Compound & Symmetry & Theory & Mean atomic volume [Å³/atom] & experiment \\
\hline
InAuAgCa & F-43m, no. 216 & r²SCAN & 21 & - \\
Mn3OF5 & P2/m & r²SCAN+U & 12 & - \\
Pd3CaSi2 & P6/mmm, no. 191 & r²SCAN & 17 & - \\
WSnPbO6 & P-31c, no. 163 & r²SCAN & 15 & - \\
NiPbKF6 & P312, no. 149 & r²SCAN+U & 17 & - \\
Zn5Mn & Cm, no. 8 & r²SCAN & 14 & - \\
WMg2CuO6 & P21/c, no. 14 & r²SCAN+U & 11 & - \\
Ti2RhC & R-3m & r²SCAN & 13 & - \\
Zr2TaAl & P4/mmm & r²SCAN & 20 & - \\
C8H12Cl4N4Sn & P21/c & r²SCAN+rVV10 & 11 & - \\
C18H12B2O4 & P21212 & r²SCAN+rVV10 & 10 & - \\
GaInCuO4 & R3m, no. 160 & r²SCAN+U & 12 & - \\
AgBa2P & R3m, no. 160 & r²SCAN+rVV10 & 38 & - \\
SnY2LaN & P4/mmm, no. 123 & r²SCAN & 24 & - \\
VNaCs2S4 & P21/m, no. 11 & r²SCAN+rVV10 & 30 & - \\
UAc2KS6 & R3, no. 146 & r²SCAN+rVV10 & 30 & - \\
MoZnAl2 & I-4m2 & r²SCAN & 14 & - \\
Ca8IrSn2 & C2/m & r²SCAN & 30 & - \\
NaTlWS4 & P21/m & r²SCAN+rVV10 & 26 & - \\
Sr2CuReO6 & C2/m & r²SCAN & 13 & - \\
Ir5Mo4V & P4/mmm, no. 123 & r²SCAN & 15 & - \\
Np2La2O9 & P-1, no. 2 & r²SCAN+U & 15 & - \\
C19H16N2O2S & P-1, no. 2 & r²SCAN+rVV10 & 9 & - \\
CdIn2Cl4 & Pbam & r²SCAN+rVV10 & 28 & - \\
NbFeNi2 & I4/mmm & r²SCAN & 12 & - \\
Co8Ni & I4/mmm & r²SCAN & 11 & - \\
Zn11Mg2 & Pm-3, no. 200 & r²SCAN & 15 & volume 16.04 Å³/atom (diffraction) \\
Au8Pt & I4/mmm, no. 139 & r²SCAN & 17 & - \\
potassium magnesium orthovanadate & R-3, no. 148 & r²SCAN & 15 & - \\
Ni3Cu2Zn3 & Immm & r²SCAN & 12 & - \\
Ac2P3N7 & C2/c, no. 15 & r²SCAN & 13 & - \\
K3PaSe4 & Cmmm & r²SCAN+rVV10 & 32 & - \\